Computed values

r2SCAN+rVV10 run on monoclinic Bi₁₇As₂ (space group C2/m, No. 12) finished: magnetic moment per atom = 0.0 μB/atom
r2SCAN+U run on orthorhombic chromium(III) vanadate (space group Pmn2₁, No. 31) finished: atomic volume = 10 Å³/atom [experimental value: CrVO4 (Cmcm): volume 11.38 Å³/atom (diffraction)]
r2SCAN with the coupling to phonons run on tetragonal PdPb₃Bi₂ (space group P4/nmm, No. 129) finished: r2SCAN Sommerfeld coefficient = 18.02 mJ/(mol K²)
r²SCAN run on trigonal Pb₃In₃Mo₂S₄ (space group P3m1, No. 156) finished: magnetic moment per atom = 0.0 μB/atom
r2SCAN+rVV10 run on cubic NaSn₂S₄ (space group Fd3̄m, No. 227) finished: magnetic moment per atom = 0.0 μB/atom
r2SCAN+rVV10 run on Cs5SnSbP2 (space group Pnma), temperature: 300 finished: phonon thermal conductivity along the c axis at 300 K from r2SCAN Boltzmann transport calculations = 0.25 W/m-K
r²SCAN run on monoclinic Tm₅S₇ (space group C2/m, No. 12) finished: atomic volume = 22 Å³/atom
phonons alone in r2SCAN, at 300 K run on hexagonal ScVB₄ (space group P6/mmm, No. 191), spin-orbit: if heavy finished: phonon-limited electrical resistivity at 300 K = 10.80 micro-ohm cm, conduction-electron mean free path at 300 K calculated with r2SCAN plus any correction for spin-orbit interaction = 18.0 nm
r²SCAN run on hexagonal zinc metatitanate finished: atomic volume = 10 Å³/atom
r²SCAN run on monoclinic Ba₃Pb₃Ti₅SnO₁₈ (space group Cm, No. 8) finished: mass per unit volume = 7.13 g/cc, E_coh per atom = 5.89 eV/atom
r2SCAN+U run on orthorhombic sodium cuprate(III) (space group Cmcm, No. 63), (010) slab finished: ionization potential = 4.3 eV
r2SCAN+U run on tetragonal CaCu₇O₈ (space group P4₂/m, No. 84) finished: atomic volume = 10 Å³/atom
r²SCAN run on Sm2Pt2O7 (space group Fd-3m), temperature: 300 finished: phonon thermal conductivity along the c axis at 300 K from r2SCAN Boltzmann transport calculations = 16.31 W/m-K
r2SCAN+rVV10 run on Nb2VPb5Te2 (space group P4/mmm) finished: computed bandgap = 0.0 eV
r²SCAN run on cubic LiNi₂Al (space group Fm3̄m, No. 225), (210) slab finished: γ_surf = 1.9 J/m^2
r2SCAN+rVV10 run on tetragonal mercury thioindate (space group I4̄, No. 82) finished: mass per unit volume = 5.21 g/cc, formation energy with respect to competing phases = 57 meV atom⁻¹, E_coh per atom = 3.22 eV/atom [experimental value: HgIn2S4 (spinel, Fd-3m): density 5.79 g/cm³ (directly measured density)]